Calculated properties

At the HISS+SOC level, AlIn3P4 (I-42m) shows a theoretical band gap of 2.4 eV. When AlIn3P4 (alloy, P63mc) is measured, the band gap is 2.05 eV (nanostructure, 300 K, cathodoluminescence).
At the HSE06 hybrid DFT level, Li2O4RhY (P2/m) shows a theoretical band gap of 3.1 eV.
According to PBEsol+DMFT, WRuAl (P3112) (on the lattice of WCuAl) has a theoretical band gap of 0.0 eV.
According to B3PW91, Ca3F8Pb (Pm-3m) (biaxial ε∥ = +0.8%, (001) plane) has a theoretical band gap of 6.8 eV.
At the rVV10 level, GeSe2 (P63mc) (same cell size and shape as SnSe2) shows a theoretical band gap of 0.0 eV. Measurements on unstrained GeSe2 (amorphous, glass) find an optical gap of 2.24 eV (approximate).
At the r²SCAN+rVV10 level, NiSi2Sr (R-3m) shows a theoretical band gap of 0.0 eV.
At the MS-PBEl level, BBa3O3P (P63/mmc) shows a theoretical band gap of 1.9 eV.
At the HSEsol level, 10H-SZn (P63mc) (-2.4% biaxial strain in (0001), no Poisson relaxation) shows a theoretical band gap of 3.4 eV. In the lab, unstrained SZn (β (cubic)) shows a band gap of 3.6 eV (direct).
At the mTASK level, MoCuNi2 (Pmm2) shows a theoretical band gap of 0.0 eV.
At the revTPSS level, cubic CeO2 shows a theoretical band gap of 2.0 eV. Measurements on CeO2 (Fm-3m) find a band gap of 3.19 eV.
According to RS-DDH, Mg2SSe (R-3m) (biaxial ε∥ = +0.5%, (0001) plane) has a theoretical band gap of 3.1 eV.
At the HSE06 hybrid DFT level, BaGe2 (R-3m) (same cell size and shape as SrGe2) shows a theoretical band gap of 0.0 eV. As measured, unstrained BaGe2 (orthorhombic, Pnma) has a band gap of 1.0 eV.